{"formula": "UCu2P2", "sg": "P-3m1, trigonal", "case": "biaxially strained by +1.5% in the (10-10) plane", "xc": "PBEsol+SOC", "magnetic moment [μB per atom]": 0.35}
{"formula": "Sr2FeTaO6", "sg": "P4/mmm, tetragonal", "xc": "DFT-LDA", "magnetic moment [μB per atom]": 0.37}
{"formula": "VCu6In", "sg": "P4/mmm, tetragonal", "case": "at the lattice parameters of VPd6In", "xc": "DFT (PBEsol)", "magnetic moment [μB per atom]": 0.29}
{"formula": "NpAlGa", "sg": "P6/mmm, hexagonal", "case": "P6/mmm-type order, 20% pairs of dissimilar atoms", "xc": "DFT (PBEsol)", "magnetic moment [μB per atom]": 1.17}
{"formula": "L21 MnCo2Si", "case": "biaxially strained by -2% in the (111) plane", "xc": "MS-PBEl", "magnetic moment [μB per atom]": 1.25, "measured": "unstrained MnCo2Si (Fm-3m): saturation moment per atom 1.235 μB (polycrystal, 4.2 K, magnetisation at 70 kOe)"}
{"formula": "CoNi3Al2", "sg": "P4mm, tetragonal", "xc": "DFT-LDA", "magnetic moment [μB per atom]": 0.01}
{"formula": "NbMoRuCo", "sg": "F-43m, cubic", "xc": "DFT (r2SCAN)", "magnetic moment [μB per atom]": 0.74}
{"formula": "BaCrS2", "sg": "P4/nmm, tetragonal", "xc": "mBEEF", "magnetic moment [μB per atom]": 1.00}
{"formula": "Tl2Mn3Se4", "sg": "Fmmm, orthorhombic", "xc": "DFT-LDA", "remark": "not the ground state", "magnetic moment [μB per atom]": 1.01}
{"formula": "Ta2CrS6", "sg": "P-31m, trigonal", "xc": "r²SCAN+D3(BJ)", "magnetic moment [μB per atom]": 0.22}
{"formula": "Pt5NiAu4", "sg": "P4/mmm, tetragonal", "xc": "DFT-LDA", "magnetic moment [μB per atom]": 0.12}
{"formula": "FeSi-type CrGe", "xc": "TASK", "magnetic moment [μB per atom]": 1.00}